Q: What does PET-OMat-S (machine-learned potential) give for bcc Co?
A: The atomic volume is 11 Å³/atom.
As measured, Co (Fm-3m) has a volume of 11.13 Å³/atom (diffraction).

Q: What does SevenNet-0 (machine-learned potential) give for Pd8Ta3Si (space group P-6m2, No. 187)?
A: The atomic volume is 16 Å³/atom.